| Compound | Space group | Method | Result | experiment |
|---|---|---|---|---|
| orthorhombic Be8Ta3Ti intermetallic | Fmmm, no. 69 | r2SCAN meta-GGA | crystallographic density Dx 8.067 g/cm3; mean NN distance 2.259 angstrom; lattice parameter along the a axis 5.918 angstrom; b-axis length 7.301 angstrom; unit-cell parameter c 12.63 angstrom; mean bond length between the Ti site and its 12 nearest neighbours 2.572 angstrom | - |
| trigonal BAl2Sb2As | P3m1, no. 156 | r2SCAN meta-GGA | crystallographic density Dx 4.374 g/cm3; mean NN distance 2.440 angstrom; lattice parameter along the a axis 4.059 angstrom; unit-cell parameter c 20.40 angstrom; average Sb-site bond length (first coordination sphere) 2.536 angstrom | - |
| cubic Xe | Fm-3m, no. 225 | HSE06+D3 | crystallographic density Dx 3.034 g/cm3; mean NN distance 4.666 angstrom; lattice parameter along the a axis 6.599 angstrom; mean bond length between the Xe site and its 12 nearest neighbours 4.666 angstrom | a = 6.35 Å (fcc); Xe (fcc, Fm-3m): density = 3.78 g/cm³ |
| α-ZrSi | Pnma, no. 62 | DFT (PBEsol) | crystallographic density Dx 5.731 g/cm3; mean NN distance 2.588 angstrom; lattice parameter along the a axis 6.942 angstrom; b-axis length 3.775 angstrom; unit-cell parameter c 5.276 angstrom; mean bond length between the Zr site and its 7 nearest neighbours 2.768 angstrom | density = 5.56 g/cm³ (B27 orthorhombic), a = 6.993, b = 3.784, c = 5.3 Å (powder, Debye-Scherrer XRD, on the paper's own axes) |
| rhombohedral zinc iodide (ZnI2) | R-3m, no. 166 | rVV10 | crystallographic density Dx 5.403 g/cm3; mean NN distance 2.890 angstrom; lattice parameter along the a axis 4.106 angstrom; unit-cell parameter c 40.32 angstrom; mean bond length between the Zn site and its 6 nearest neighbours 2.890 angstrom | ZnI2 (cubic): density = 4.666 g/cm³ (287.35 K) |
| Cs2MgSnSe4 | I-42m | DFT (PBEsol) | crystallographic density Dx 4.700 g/cm3; mean NN distance 2.806 angstrom; lattice parameter along the a axis 8.548 angstrom; unit-cell parameter c 7.008 angstrom; mean bond length between the Se site and its 2 nearest neighbours 2.601 angstrom | - |
| orthorhombic In4NSb3 | I222, no. 23 | DFT (PBEsol) | crystallographic density Dx 7.400 g/cm3; mean NN distance 2.526 angstrom; lattice parameter along the a axis 3.264 angstrom; b-axis length 7.755 angstrom; unit-cell parameter c 14.87 angstrom; mean bond length between the N site and its 6 nearest neighbours 2.601 angstrom | - |
| monoclinic tantalum oxide (Ta6O) | C2/m, no. 12 | r2SCAN meta-GGA | crystallographic density Dx 15.97 g/cm3; mean NN distance 2.280 angstrom; lattice parameter along the a axis 9.411 angstrom; b-axis length 11.28 angstrom; unit-cell parameter c 5.116 angstrom; β (conventional cell) 122.5 ° | - |